MnFeSi2N4 (space group P2_1) / r2SCAN / atomic volume 11 Å^3/atom
BaEu2PtO5 (space group P4/mbm) / the Hubbard-I limit (on PBEsol, with multiplets scaled to measurement) / charge transfer energy Δ_CT from the occupied bands to the 4f shell 2.1 eV / Hubbard-I lanthanide valency 3
Li3AuSe2 (space group Ibam) / r2SCAN / atomic volume 20 Å^3/atom
Tl4Ca3O9 (space group C2/m) / HSE06 / theoretical lowest direct bandgap 2.24 eV / mass per unit volume 8.11 g cm⁻³ / energy relative to competing phases 11 meV atom⁻¹
KRh2Ge2 (space group I4/mmm) / r2SCAN / mass per unit volume 6.36 g cm⁻³ / energy relative to competing phases -54 meV atom⁻¹ / cohesive energy 4.40 eV per atom / D(E_F) 0.35 per eV per atom
SrZnAsF (space group P4/nmm) / r2SCAN / mass per unit volume 5.35 g cm⁻³ / energy relative to competing phases -18 meV atom⁻¹ / cohesive energy 3.87 eV per atom
TlLu2CuS4 (space group R3m) / r2SCAN+rVV10 / mass per unit volume 7.10 g cm⁻³ / energy relative to competing phases 13 meV atom⁻¹ / cohesive energy 5.12 eV per atom
Ta3GeC (space group Pnma), nonmagnetic calculation / PBE / atomic volume 15 Å^3/atom